HfAl (space group P6̄m2) was studied in GGA-PBE, where its V/N equals 20 Å³ per atom. SiO₂ (space group I4₁/amd) was studied in optB88-vdW, where its V/N equals 9 Å³ per atom. When SiO2 (P3221) is measured, the volume is 12.56 Å³/atom (diffraction). In2Os2O7 (space group Fd-3m) was studied in SevenNet-0 (machine-learned potential), where its V/N equals 12 Å³ per atom. Within GGA-PBEsol, Pu2C3-type Y₂C₃ (-1.5% uniaxial strain along [111]) is found to have a V/N of 13 Å³ per atom. Within DFT-LDA, GeIn2Te4 (space group R3m) is found to have a V/N of 28 Å³ per atom. Within PET-MAD-S 1.6 (machine-learned potential), TiPd4AuZn2 (space group R-3m) is found to have a V/N of 15 Å³ per atom. Within PBE+U, Ba₂NiTeO₆ (space group R3̄m) is found to have a V/N of 14 Å³ per atom. As measured, Ba2NiTeO6 (R-3m) has a volume of 13.87 Å³/atom (diffraction). ZrTiSi4 (space group C2/m) was studied in DFT-LDA, where its V/N equals 15 Å³ per atom. Within r²SCAN, W₃Mo₂Si₁₀ (space group C2/m) is found to have a V/N of 13 Å³ per atom. Hf₃ZrN₂ (space group Amm2) (-3% biaxial strain in the (001) plane) was studied in GGA-PBE, where its V/N equals 15 Å³ per atom. Sc₃AlN₄ (space group Cmmm) was studied in GGA-PBE, where its V/N equals 11 Å³ per atom. Within SevenNet-l3i5 (machine-learned potential), alpha-TeO₂ is found to have a V/N of 16 Å³ per atom. When TeO2 (P41212) is measured, the volume is 14.70 Å³/atom (diffraction). La₂ZnVO₆ (space group P4/mmm) was studied in PET-OMat-S (machine-learned potential), where its V/N equals 12 Å³ per atom. Within GGA-PBEsol, Pb₄SSe₃ (space group I4/mmm) (+0.75% uniaxial strain along [001]) is found to have a V/N of 28 Å³ per atom. Ag₃Bi₂SbS₆ (space group P3̄m1) was studied in GGA-PBE, where its V/N equals 22 Å³ per atom. BaCaHfZrO₆ (space group I4̄) was studied in MACE-MPA-0 (machine-learned potential), where its V/N equals 14 Å³ per atom. α-B (-2.4% biaxial strain in the (10-10) plane) was studied in GGA-PBEsol, where its V/N equals 7 Å³ per atom. Experiment gives unstrained B (R-3m) a volume of 7.32 Å³/atom (diffraction). NiAuSi₄ (space group P4/mmm) (at 1.5 GPa) was studied in GGA-PBE, where its V/N equals 16 Å³ per atom. Within MACE-MPA-0 (machine-learned potential), Li₂SnN₂ (space group P3̄m1) is found to have a V/N of 10 Å³ per atom. rock-salt PbTe was studied in PET-OMat-S (machine-learned potential), where its V/N equals 35 Å³ per atom. In the lab, it shows a volume of 33.90 Å³/atom (diffraction). ScGaN₂ (space group P4/mmm) (+4.5% biaxial strain in the (001) plane) was studied in PET-OMat-S (machine-learned potential), where its V/N equals 11 Å³ per atom. CrFeO₃ (space group R3c) (+1% biaxial strain in the (0001) plane) was studied in GGA-PBE, where its V/N equals 10 Å³ per atom. Within rigid-ion Morse (force field), Mg₂Zn₃O₅ (space group I4̄m2) (-1.5% uniaxial strain along [001]) is found to have a V/N of 12 Å³ per atom. ErS (space group Fm-3m) (+1.2% uniaxial strain along [001]) was studied in GGA-PBE (remark: not the ground state), where its V/N equals 22 Å³ per atom. In the lab, unstrained ErS (Fm-3m) shows a volume of 20.15 Å³/atom (diffraction).